| compound | space group | system | functional | calculated energy gap [eV] | experiment |
|---|---|---|---|---|---|
| Al2O3 | R3m | +0.8% uniaxial strain along [0001] | HSE06@PBE | 5.73 | unstrained Al2O3 (R-3c): band gap 8.8 eV |
| GaBNAs | P-6m2, hexagonal | at 0.5 GPa | HSEsol | 0.35 | - |
| Sr2TiSnO6 | P4/mmm | on the lattice of Ba2TiSnO6 | LAK | 2.36 | - |
| PbSiPAs | R3m | at 4 GPa | rev-vdW-DF2 | 0.00 | - |
| K2TaNbO6 | Pm, monoclinic | +4.5% uniaxial strain along [001], other dimensions held | GGA-PBEsol | 1.84 | unstrained KTa0.5Nb0.5O3 (alloy): band gap 3.6 eV |
| alpha-germanium telluride | - | -1% biaxial strain in the (11-20) plane | HSE06@PBE | 0.47 | unstrained GeTe (R3m): optical gap 0.8 eV (crystalline, approximate absorption edge, probably Burstein-shifted above the true gap) |
| Cd3SeTe2 | P-3m1 | - | PW91 | 0.00 | - |
| Ru5Pt | P-6m2 | +0.75% biaxial strain in the (0001) plane | GGA-PBE | 0.00 | - |
| strontium cyanamide | R-3m, rhombohedral | on the lattice of CaCN2 | GGA-PBEsol | 3.55 | - |
| BaPbSr2Hf4O12 | I4/mmm, tetragonal | +1% biaxial strain in the (001) plane | PBE0@PBE | 5.75 | - |
| HfAl | P-6m2, hexagonal | -1% uniaxial strain along [1-100] | vdW-DF-cx | 0.00 | - |
| NaBiH6 | R-3, rhombohedral | +1.5% biaxial strain in the (0001) plane | GGA-PBE | 0.00 | - |
| SrAlSiH | P3m1, trigonal | - | GW (G0W0 from PBE) | 1.17 | optical gap 0.63 eV (at an unstated temperature, by optical absorption) |
| GaAlO3 | R3m | +1.6% biaxial strain in the (11-20) plane, other dimensions held | TASK | 4.47 | GaAlO3 (alloy, R-3c): band gap 6.45 eV (film, XPS energy-loss onset) |
| simple hexagonal tin | - | - | GGA-PBE | 0.00 | Sn (α, Fd-3m): band gap 0.0 eV (300 K) |
| InGaAl2N4 | Cm | +1.5% uniaxial strain along [001] | GGA-PBE | 1.48 | - |
| HgGaSeTe | P-6m2, hexagonal | - | PBE+D3(BJ) | 0.00 | - |
| LaBrCl2 | Pm | +1.5% uniaxial strain along [100] | GGA-PBE | 3.99 | - |
| Li2InGaO4 | P-6m2, hexagonal | - | HSE03 | 3.24 | - |
| In6PAs4Sb | Pm | -2% biaxial strain in the (001) plane | GGA-PBE | 0.00 | - |
| ordered Ge0.9Si0.1 | I-4m2, tetragonal | +3.6% shear strain between [001] and [100] | GGA-PBE | 0.00 | - |
| WTiSi2 | Pm, monoclinic | +1.6% uniaxial strain along [100], other dimensions held | GGA-PBE | 0.00 | - |
| perovskite-type LaRh3B | - | +2.25% uniaxial strain along [001] | WC | 0.00 | unstrained LaRh3B (Pm-3m): band gap 0 eV (a metal, no gap) |
| Cd3HgSe2Te2 | Pmm2, orthorhombic | -1% biaxial strain in the (001) plane | PBE+D3 | 0.18 | - |